Formation energy: calculated and measured

B2 RhGa (Pm-3m). Calculations give -0.976 eV/atom with PBE0, -0.93 eV/atom with HSE06 and -0.706 eV/atom with LDA. Experiment gives -146 kJ/mol, or -0.759 eV per atom (formation enthalpy, give or take 0.024, by direct synthesis calorimetry).

CoP (Pnma). Calculations give -0.72 eV/atom with GGA-PBEsol, -0.36 eV/atom with PBE0 and -0.778 eV/atom with LDA. Experiment gives -125.5 kJ/mol, or -0.6504 eV/atom (formation enthalpy, MnP type, from red phosphorus), -35 kcal/mol, or -0.759 eV/atom (formation enthalpy, 298 K) and -30 kcal/mol, or -0.65 eV/atom (formation enthalpy, orthorhombic, 298 K).

BiSeI (Pnma). Calculations give -0.462 eV/atom with PBE0, -0.517 eV/atom with GGA-PBEsol and -0.452 eV/atom with HSE06. In the lab it is -102.4 kJ/mol, or -0.3538 eV/atom (formation enthalpy, powder, 298 K, EMF with an ionic-liquid electrolyte).

ZnSeO3·H2O (P21/c). Calculations give -1.171 eV/atom with r²SCAN+rVV10 and -1.135 eV/atom with r²SCAN. Experiment gives -931.01 kJ/mol for ZnSeO3(H2O), or -1.2062 eV/atom (formation enthalpy, single crystal, 298 K, solution calorimetry) and -943.9 kJ/mol for ZnSeO3(H2O), or -1.223 eV/atom (formation enthalpy, 298 K, approximate, derived from dissolution enthalpy, acid solution calorimetry).